Calculated properties

1. Ba10InAl10Sn (Pmm2): r2SCAN meta-GGA volume 32.9 Å³ per atom
2. Mg2ZnCl6 (C2/m), +2% biaxial strain in the (100) plane: SevenNet-0+D3(BJ) (machine-learned potential) volume 22.7 Å³ per atom
3. anhydrous beryllium sulfate (F-43m): DFT (PBE) volume 15.2 Å³ per atom [lab value: BeSO4 (I-4): volume 11.59 Å³/atom (diffraction)]
4. K2Sb2ZrS6 (P-3): DFT (PBEsol) volume 26.5 Å³ per atom
5. PbCdS2 (I4/mcm), at 3 GPa: SevenNet-0 (machine-learned potential) volume 22.2 Å³ per atom
6. Al3PAs2 (P3m1), -2.4% biaxial strain in the (0001) plane: GFN1-xTB (tight binding) volume 20.8 Å³ per atom
7. SiO2 (C2/c), -2.25% biaxial strain in the (001) plane: DFT (PBE) volume 14.8 Å³ per atom [lab value: unstrained SiO2 (C2/c): volume 17.22 Å³/atom (diffraction)]
8. InGaAlN3 (Cm), -2.4% uniaxial strain along [100]: PET-MAD-S 1.6 (machine-learned potential) volume 12.2 Å³ per atom
9. In2O (Pn-3m): optB88-vdW+U volume 22.7 Å³ per atom
10. Ag3Cu4Al5 (Cmm2): DFT (PBEsol) volume 14.9 Å³ per atom
11. Cd4HgSe5 (I-4): DFT (PBEsol) volume 28.3 Å³ per atom
12. WMo3S8 (P-6m2): PET-OMAD-S+D3(BJ) (machine-learned potential) volume 16.3 Å³ per atom
13. Nb2CuAl (Pmmm), +1% biaxial strain in the (001) plane: DFT (PBEsol) volume 15.6 Å³ per atom
14. Co (Fm-3m): DFT (PBEsol) volume 10.4 Å³ per atom [lab value: volume 11.13 Å³/atom (diffraction)]
15. Nb2TaGeO8 (Pmm2): DFT (PBEsol) volume 10.5 Å³ per atom
16. alpha-diplatinum silicide, +0.5% uniaxial strain along [001]: CHGNet 0.3.0 (machine-learned potential) volume 15.8 Å³ per atom [lab value: unstrained Pt2Si (I4/mmm): volume 15.49 Å³/atom (diffraction)]
17. VSi (Cmmm): DFT (PBEsol) volume 12.6 Å³ per atom
18. elemental ruthenium (Fm-3m): GFN1-xTB (tight binding) volume 14.0 Å³ per atom [lab value: Ru (P63/mmc): volume 13.57 Å³/atom (diffraction)]
19. Mn3Co3In2N2 (Pmmm): MACE-MPA-0 (machine-learned potential) volume 11.9 Å³ per atom
20. La2ScAlO6 (Fm-3m): MACE-MPA-0 (machine-learned potential) volume 12.1 Å³ per atom
21. C14 YOs2 (P63/mmc), -4.5% biaxial strain in the (0001) plane: DFT-LDA volume 16.5 Å³ per atom
22. gold, at 2 GPa: DFT (PBEsol) volume 16.8 Å³ per atom [lab value: Au (Fm-3m) at ambient pressure: volume 16.96 Å³/atom (diffraction)]
23. SnSeTe (P6_3mc), at 1.5 GPa: PBE+D3(BJ) volume 26.4 Å³ per atom
24. Janus SnSSe: PET-OMat-S+D3(BJ) (machine-learned potential) volume 24.3 Å³ per atom